Simulation summary

PET-OMat-S (machine-learned potential) run on β-GaS (P63/mmc) (remark: doubtful: it includes the strain energy of another functional's geometry) finished: ΔHf = -0.64 eV per atom [expt.: formation enthalpy -210 kJ/mol, or -1.088 eV/atom (298 K)]
rVV10 run on Ca2SnGeF8 (P4mm) finished: ΔHf = -3.11 eV per atom
MACE-MPA-0 (machine-learned potential) run on Nb4NiSi (P4/mcc) finished: ΔHf = -0.39 eV per atom
SevenNet-l3i5 (machine-learned potential) run on AlGaAsSb (R3m) finished: ΔHf = -0.24 eV per atom
SevenNet-0 (machine-learned potential) run on Ge4SSe2Te (Pm) (remark: doubtful: it includes the strain energy of another functional's geometry) finished: ΔHf = -0.19 eV per atom
DFT (LDA) run on NiW (P4/mmm) finished: ΔHf = 0.03 eV per atom
PET-OMat-S (machine-learned potential) run on Zn6WHf (P4/mmm) finished: ΔHf = -0.04 eV per atom
WC run on ZrHfCd2O6 (P4/mmm) finished: ΔHf = -2.29 eV per atom
DFT (r2SCAN) run on Mo2S3Se (P-6m2), P-6m2-type order, 20% pairs of dissimilar atoms (remark: doubtful: it includes the strain energy of another functional's geometry) finished: ΔHf = -0.90 eV per atom
DFT-PBEsol run on LaLuY2O6 (I-42m) finished: ΔHf = -3.23 eV per atom
PET-OMAD-S (machine-learned potential) run on ScB3N4 (Imm2) (remark: doubtful: it includes the strain energy of another functional's geometry) finished: ΔHf = -0.53 eV per atom
DFT (r2SCAN) run on TiSnTaSe6, sheet finished: ΔHf = -0.83 eV per atom
MACE-MPA-0 (machine-learned potential) run on SnAu2Ag (F-43m) finished: ΔHf = -0.03 eV per atom
DFT (LDA) run on Sc2InN3 (Immm) finished: ΔHf = -1.75 eV per atom
DFT (LDA) run on Ga4TeSe2S (P3m1), P3m1-type order, 12% pairs of dissimilar atoms (remark: doubtful: it includes the strain energy of another functional's geometry) finished: ΔHf = -0.51 eV per atom
DFT-PBE run on Ni12Pt3Tm (P4/mmm) finished: ΔHf = -0.11 eV per atom
DFT-PBE run on Ir6ZrGe3Si3 (P-6m2) finished: ΔHf = -0.33 eV per atom
DFT (LDA) run on ZrSiGe2 (P-4m2) finished: ΔHf = 0.35 eV per atom
MACE-MPA-0 (machine-learned potential) run on In2Cu3Ag (Amm2) finished: ΔHf = 0.06 eV per atom
DFT (LDA) run on RbSbP2 (Fd-3m) finished: ΔHf = 0.64 eV per atom
SevenNet-0 (machine-learned potential) run on Sr2HfPbO6 (P4/mmm) finished: ΔHf = -2.52 eV per atom
DFT (LDA) run on Y2GeSnO7 (Cm) (remark: doubtful: it includes the strain energy of another functional's geometry) finished: ΔHf = -2.83 eV per atom
DFT-PBE run on TiSrO3 (P4mm) finished: ΔHf = -3.16 eV per atom [expt.: TiSrO3 (cubic, Pm-3m): formation enthalpy -1684 kJ/mol]
MACE-MPA-0 (machine-learned potential) run on Tl2CuSr2O6 (Cmce) finished: ΔHf = -1.60 eV per atom
MACE-MPA-0 (machine-learned potential) run on TiZrO4 (P2/c) finished: ΔHf = -3.34 eV per atom [expt.: TiZrO4 (Pbcn): formation enthalpy -2024.1 kJ/mol (298 K)]
PBE+D3(BJ) run on TiMo3Se8 (Pmm2) finished: ΔHf = -0.73 eV per atom
DFT (LDA) run on NbMoN2 (P63/mmc) finished: ΔHf = -1.16 eV per atom
PET-OMat-S (machine-learned potential) run on ZrHf2N4 (Pm) finished: ΔHf = -1.60 eV per atom
DFT-PBE run on Fe3N4 (Fd-3m) (remark: doubtful) finished: ΔHf = 0.19 eV per atom
SevenNet-l3i5 (machine-learned potential) run on Zr2HfCN2 (P3m1) finished: ΔHf = -1.52 eV per atom
optB88-vdW run on GeSi4C5 (R3m) finished: ΔHf = 0.55 eV per atom
PBE+U run on FeMnPtO4 (Imma) finished: ΔHf = -1.47 eV per atom